Ta₄SiC₂Sb [No. 187]
functional: SevenNet-l3i5 (machine-learned potential)
bulk modulus B0: 178 GPa

Ba₃Ti₂O₇ [No. 139]
functional: r2SCAN+D3(BJ)-ATM
cell volume per atom: 14.1 Å^3/atom

Al₂NP [No. 156]
functional: PET-OMAD-S (machine-learned potential)
cell volume per atom: 14.9 Å^3/atom

CuYIn [No. 194]
functional: HISS
cell volume per atom: 21.8 Å^3/atom

Ba₂AgP [No. 166]
functional: HSE06
electron effective mass m*: 0.33 mₑ

Al₃InSe₄ [No. 221], +0.8% uniaxial strain along [110]
functional: HSE06
frequency of the lowest Γ-point optical mode (negative values denote imaginary frequencies): 51.20 1/cm

CsAgC₂ [No. 123]
functional: LDA
formation energy per atom: 0.49 eV per atom

Al₄Ga [No. 87]
functional: PBEsol
electronic density of states near the Fermi level (within about 0.2 eV): 0.395 states/eV per atom

TiNbCr₄ [No. 216]
functional: HSE06
cell volume per atom: 13.2 Å^3/atom

Pb₂CdSn₂S₅ [No. 166]
functional: AK13
calculated minimum direct band gap: 1.329 eV

eta-Mn₃N₂
functional: PBEsol
electronic density of states near the Fermi level (within about 0.4 eV): 0.641 states/eV per atom
largest on-site spin moment: 2.443 μ_B
experiment: ordered moment = 3.4 μB (for Mn, 11 K, neutron powder diffraction)

BaAsF [No. 63], +2% biaxial strain in the (001) plane
functional: PET-MAD-S 1.6 (machine-learned potential)
frequency of the lowest Γ-point optical mode (negative values denote imaginary frequencies): 60.67 1/cm